How well do first-principles methods describe C4H32N2O20P4Zn (P-1)?

### Volume
| source | value | notes |
|---|---|---|
| r2SCAN+rVV10 | 8.49 Å³/atom | calculated |
| measured | 8.72 Å³/atom | 173 K, diffraction |